First-principles data

CuSeO3 [C2/m] by r2SCAN+U+rVV10 => total magnetic moment per atom 0.0 Bohr magnetons per atom; vs measured: CuSeO3 (Pnma): saturation moment per atom = 0.14 μB (powder, magnetometry)
Mn<sub>5</sub>Si<sub>3</sub> [Cmmm] by DFT-r2SCAN => total magnetic moment per atom 0.0 Bohr magnetons per atom
La2Mn2O7 [Fd-3m] by r2SCAN+U => total magnetic moment per atom 0.5 Bohr magnetons per atom
Fe<sub>4</sub>Co<sub>3</sub> [R3m] by DFT-r2SCAN => total magnetic moment per atom 2.4 Bohr magnetons per atom
ScCo [Cmcm] by DFT-r2SCAN => total magnetic moment per atom 0.0 Bohr magnetons per atom
SrCdMnF6 [P42nm] by r2SCAN+U => total magnetic moment per atom 0.6 Bohr magnetons per atom
EuAgScS<sub>3</sub> [C2/m] by DFT-r2SCAN => total magnetic moment per atom 0.0 Bohr magnetons per atom
Ba<sub>4</sub>La<sub>2</sub>Cu<sub>7</sub>O<sub>15</sub> [Cmmm] by DFT-r2SCAN => total magnetic moment per atom 0.0 Bohr magnetons per atom